DFT results

Calculations on rhombohedral MnSe₅Zn₄ (#160) with AM05 yield a net magnetic moment μ of 0.50 Bohr magnetons per atom.

Calculations on orthorhombic CoMn₂O₃ (#71) with DFT (PBE) yield a net magnetic moment μ of 1.91 Bohr magnetons per atom.

With r2SCAN+rVV10, we obtain for the (110) face of orthorhombic CoNiSi₂ (#25) (8.6 Å film) a net magnetic moment μ of 0.12 Bohr magnetons per atom.

With DFT (PBEsol), we obtain for cubic Fe₂NiSi (#216) a net magnetic moment μ of 1.12 Bohr magnetons per atom. In the lab, it shows a saturation moment per atom of 1.025 μB (inverse Heusler, Hg2CuTi type, SQUID magnetometry).

Calculations on the (112̄0) face of rhombohedral CrLiSSe (#160) (5.4 Å film) with vdW-DF-cx yield a net magnetic moment μ of 0.75 Bohr magnetons per atom.

Calculations on the (001) face of tetragonal Co₃Fe₂ (#139) (14.2 Å film) with DFT (PBE) yield a net magnetic moment μ of 2.13 Bohr magnetons per atom.

Calculations on tetragonal AgAl₂Co (#99) with DFT (PBEsol) yield a net magnetic moment μ of 0.19 Bohr magnetons per atom.

With r2SCAN meta-GGA, we obtain for a (100) film of Fe2Co4Ni (about 10 Å thick (on the ordered crystal's own axes), with Ir for the outermost Co) a net magnetic moment μ of 1.75 Bohr magnetons per atom.

Calculations on the (001) face of face-centered cubic cobalt (8.8 Å film) with WC yield a net magnetic moment μ of 1.72 Bohr magnetons per atom.

Calculations on the (110) face of cubic CoTi (#221) (16.6 Å film) with RPBE (remark: doubtful) yield a net magnetic moment μ of 0.24 Bohr magnetons per atom.

Calculations on the (110) surface of Heusler Ni2MnSn (Fm-3m) (8.6 Å film) with RPBE yield a net magnetic moment μ of 1.11 Bohr magnetons per atom.

With DFT (PBEsol), we obtain for a slab model of the (001) surface of manganese(II) sulfide (about 12 Å thick) (remark: not the ground state) a net magnetic moment μ of 2.08 Bohr magnetons per atom.